Computed values

Compound, Symmetry, Case, Theory, Remark, Result, experimental value
ordered ZrS0.5SeTe0.5, Pm, "free-standing 2D crystal, thickness of 2 layers", PBE+D3(BJ), doubtful, electronic DOS in a window of about ±0.2 eV centered on the Fermi energy 0.127 states/eV per atom, -
IrO2, P42/mnm, "neutral H interstitial, 24-atom cell", DFT (r2SCAN), -, electronic DOS in a window of about ±0.4 eV centered on the Fermi energy 0.431 states/eV per atom, -
(001)-oriented MnP-type tungsten phosphide surface, -, 9.3 Å slab, DFT (PBEsol), -, electronic DOS in a window of about ±0.2 eV centered on the Fermi energy 0.545 states/eV per atom, -
Al2TiScO6, R3, -, LAK, doubtful, electronic DOS in a window of about ±0.4 eV centered on the Fermi energy 0.354 states/eV per atom; spin polarization near the Fermi level 99.98 %, -
Ti4Hf4C5, C2/m, -, revTPSS, doubtful: it includes the strain energy of another functional's geometry, ΔH_f -0.9 eV per atom, -
ordered InAl0.5Ga0.5O3, Cm, "neutral Ga on the In site (Ga(In)) (site 1 of 2), 30 atoms/cell", DFT (PBEsol), -, computed width of the largest electronic gap close to E_F 1.927 eV; computed HOMO-LUMO gap 1.927 eV, -
CuBa2O2Cl, R-3m, "Zn-on-Cu substitution (Zn(Cu)), 1 of 4 replaced", DFT (PBE), -, computed width of the largest electronic gap close to E_F 1.904 eV; computed HOMO-LUMO gap 0.000 eV, -
Fe3AlCo4, Im-3m, -, DFT (PBE), -, density 7.739 g cm⁻³; mean nearest-neighbour distance 2.466 angstrom; unit-cell edge length a 5.694 angstrom; mean interatomic distance between iron and its 8 nearest neighbouring atoms 2.466 angstrom; mean interatomic distance between aluminum and its 8 nearest neighbouring atoms 2.466 angstrom, -
Zr2AlAsTe2, P-4m2, -, DFT (PBE), -, electronic DOS in a window of about ±0.4 eV centered on the Fermi energy 0.216 states/eV per atom, -
ordered In0.2Ga0.4Al0.4P, Pm, -, DFT (PBEsol), -, ΔH_f -0.4 eV per atom, -
(110)-oriented CsCl-type ruthenium aluminide surface, -, 8.5 Å slab, DFT (PBE), -, γ_surf 2.2 J/m2, -
(110)-oriented zinc telluride surface, -, 4.4 Å slab, PBE+D3(BJ), -, computed bandgap 2.3 eV, bulk ZnTe (F-43m): band gap 2.3 eV (bulk)
low-pressure magnesium boron nitride, -, "Si-on-B substitution (Si(B)), 1 of 8 replaced", AM05, doubtful: it includes the strain energy of another functional's geometry, substitution energy 2.6 eV, -
hexagonal NiMg2, P6_222, -, EAM (force field), doubtful: it relaxed to a cell whose proportions differ from the given one's by over 8%, cell volume per atom 19 Å³ per atom, volume 17.25 Å³/atom (diffraction)
PbSbO2Br, I4mm, "(100) surface, 3.9 Å film", hybrid DFT (HSE06), -, computed direct band gap 3.517 eV, "bulk PbSbO2Br (alloy, I4/mmm): band gap 2.67 eV (UV/Vis diffuse reflectance)"
HfTi3Si4, Pm, "Ta substituting for Hf, 1 in 4", DFT (PBEsol), -, electronic DOS in a window of about ±0.4 eV centered on the Fermi energy 0.381 states/eV per atom, -